Formula	Space group	Case	Functional	Remark	Highest phonon wavenumber at q = 0 (without LO–TO splitting) [cm-1]	observed
orthorhombic PtSc3	Cmcm, No. 63	-	PET-OMat-S (machine-learned potential)	without LO-TO splitting	229	-
tetragonal PtWHf2	P4/mmm, No. 123	-	DFT-HSE06	without LO-TO splitting	182	-
CO2-III	Cmce, No. 64	-	MACE-MPA-0+D3(BJ) (machine-learned potential)	without LO-TO splitting	2341	CO2 (alpha-CO2 (cubic), Pa-3): highest zone-centre phonon = 2344 cm⁻¹ (film, 65 K, infrared transmission spectroscopy)
rhombohedral ordered Sn0.5Si0.5C6	R3m, No. 160	-	PET-OMat-S (machine-learned potential)	without LO-TO splitting	1256	-
L10 AlTi	-	-	DFT-r2SCAN	without LO-TO splitting	314	-
Y2Ni4AlGe3	P-4m2	-	SevenNet-0 (machine-learned potential)	without LO-TO splitting	305	-
triclinic C2H7N3O2	P-1, No. 2	P = 3 GPa	HSE06+D3(BJ)	without LO-TO splitting	3344	-
tetragonal AgIr8	I4/mmm, No. 139	-	DFT-PBEsol	without LO-TO splitting	196	-
monoclinic Co6Pd	C2/m, No. 12	-	EAM (force field)	without LO-TO splitting	291	-
orthorhombic C5H10CdN4O4S2	P212121, No. 19	P = 2 GPa	rVV10	without LO-TO splitting	3444	-
tetragonal Hg2Na2AsP	P-4m2, No. 115	-	PET-OMAD-S (machine-learned potential)	without LO-TO splitting	243	-
hexagonal Sn2NiPdLa2	P-6m2, No. 187	-	DFT-PBEsol	without LO-TO splitting	188	-